Computed values

When CdHg2STe2 (C2) is calculated with vdW-DF2, the theoretical widest gap near the Fermi level is 1.172 eV and the theoretical gap between filled and empty levels is 1.172 eV.

When a neutral N vacancy defect (next to 3 Al and 1 Y) in YGaAl6N8 (P-42m) (32-atom simulation cell) is calculated with DFT (LDA) (remark: doubtful: the moment doesn't fit the electron count, so bands are partly filled on this k-mesh), the theoretical widest gap near the Fermi level is 1.102 eV and the theoretical gap between filled and empty levels is 0.000 eV.

We ran HSE06+D3(BJ) on SrH4O2Cl2 (C2/c) and found that its theoretical widest gap near the Fermi level is 6.698 eV and its theoretical gap between filled and empty levels is 6.698 eV.

We ran hybrid DFT (HSE06) on Ag3TiF7 (R3m) and found that its theoretical widest gap near the Fermi level is 3.361 eV and its theoretical gap between filled and empty levels is 3.361 eV.

When a neutral Ti vacancy defect in Na2TiTeO6 (R3) (40-atom simulation cell) is calculated with DFT (LDA), the theoretical widest gap near the Fermi level is 1.901 eV and the theoretical gap between filled and empty levels is 0.000 eV.

We ran OFR2 on Pd substituting for Ti in anatase TiO2 (with 10% palladium) and found that its theoretical widest gap near the Fermi level is 1.775 eV and its theoretical gap between filled and empty levels is 1.775 eV. When undoped TiO2 (I41/amd) is measured, the band gap is 3.4 eV.

When Cl substituting for S (site 4 of 4) in Cd4HgS4Se (P1) (on 1 of 16 sublattice sites) is calculated with DFT-PBEsol, the theoretical widest gap near the Fermi level is 0.562 eV and the theoretical gap between filled and empty levels is 0.000 eV.

When Mo substituting for Mg in chalcopyrite MgSiAs2 (on 1 of 10 sublattice sites) is calculated with hybrid DFT (HSE06), the theoretical widest gap near the Fermi level is 1.136 eV and the theoretical gap between filled and empty levels is 1.136 eV. Measurements on undoped MgSiAs2 (I-42d) find an optical gap of 1.83 eV (at an unstated temperature).

When a neutral H vacancy defect in a sheet of LaHI2 (64-atom simulation cell) is calculated with hybrid DFT (HSE06), the theoretical widest gap near the Fermi level is 2.547 eV, the theoretical gap between filled and empty levels is 1.239 eV, the net spin moment of the cell is 1 μB and the largest spin moment on one atom is 0.068 μB.

When neutral antisite As on the In sublattice (site 1 of 2) in In4Ga2P3As3 (P-4m2) (24-atom simulation cell) is calculated with HSEsol, the theoretical widest gap near the Fermi level is 0.511 eV and the theoretical gap between filled and empty levels is 0.511 eV.

When Na substituting for Sb (next to 6 Se) in Sb2Se2Te (R3m) (on 1 of 14 sublattice sites) is calculated with HISS, the theoretical widest gap near the Fermi level is 0.754 eV and the theoretical gap between filled and empty levels is 0.000 eV.

We ran DFT (r2SCAN) on a neutral Zr vacancy defect in HfZrO4 (I41/a) (24-atom simulation cell) and found that its theoretical widest gap near the Fermi level is 3.205 eV and its theoretical gap between filled and empty levels is 0.743 eV.